Calculated properties

ordered TaCoGe0.5Si0.5 in No. 26; r2SCAN+rVV10; formation enthalpy: -0.55 eV atom⁻¹
Ba2TaTiO6 in P4/mmm; MACE-MPA-0 (machine-learned potential); elastic constant C44: 88.73 GPa; Poisson's ratio (Hill): 0.251; aggregate compressional wave velocity VP: 6.017 km/s; polycrystalline shear wave velocity: 3.468 km/s; elastic Debye temperature θD: 477.8 K
Bi2Si3O9 in P63/m, at 2 GPa; r²SCAN; hole effective mass (harmonic mean over directions): 1.700 m0
PdCu4Sn in F-43m; r²SCAN; N(E) within ~0.2 eV of EF: 0.471 states/eV per atom
Zn2CaRb2S4 in No. 12; SevenNet-0 (machine-learned potential); Hill-averaged shear modulus GH: 14.08 GPa; VRH Young's modulus: 36.08 GPa; Poisson's ratio (Hill): 0.281; aggregate compressional wave velocity VP: 3.714 km/s; polycrystalline shear wave velocity: 2.050 km/s; elastic Debye temperature θD: 229.9 K
CaFeSb2 in P4/nmm; LDA (remark: doubtful); magnetocrystalline anisotropy energy (positive for an easy axis): -0.072 meV/atom
CdPbF4 in No. 123; GGA-PBEsol; hole effective mass (harmonic mean over directions): 2.219 m0
CaV2O6 in C2/m; GGA-PBEsol; mass density: 3.622 g/cm^3; nearest-neighbor distance averaged over all atoms: 1.791 Å; cell parameter a: 9.319 Å; b-axis lattice constant: 3.582 Å; lattice parameter c: 7.089 Å; lattice angle β of the conventional cell: 112.8 degrees; vs expt.: a = 10.063, b = 3.674, c = 7.04 Å (powder, synchrotron X-ray diffraction, on the paper's own axes)
mu-Co7Nb6, +2% [0001] uniaxial strain, lateral dimensions fixed; GGA-PBEsol; calculated band gap: 0.00 eV
Sr4P2ClI in R-3m, on the lattice of Ca4P2ClI; vdW-DF3-opt2; calculated band gap: 0.98 eV
CoMn4Hf5 in No. 123; HSE (remark: doubtful: it relaxed to a cell whose proportions differ from the given one's by over 8%); formation enthalpy: 0.13 eV atom⁻¹
Pb2GaAu2 in No. 36; GGA-PBEsol; compression modulus: 48 GPa
W3MoO12 in I4mm, +2.4% uniaxial strain along [100]; PET-OMAD-S (machine-learned potential); E_strain: 11.10 meV/atom; uniaxial stress σ (positive in tension): 10.57 GPa
Zn3Cr in No. 139, FM ordering; GGA-PBEsol; N(E) within ~0.4 eV of EF: 0.521 states/eV per atom; spin polarization ratio near the Fermi energy: -5.90 %; largest local spin magnetic moment μ_spin: 2.637 μ_B
Sn4Ru in No. 152; GGA-PBEsol; calculated band gap: 0.00 eV
corundum-type Ta2Mg4O9, P-3c1-type order, 50% pairs of dissimilar atoms; HSE; calculated direct gap Eg,dir: 5.908 eV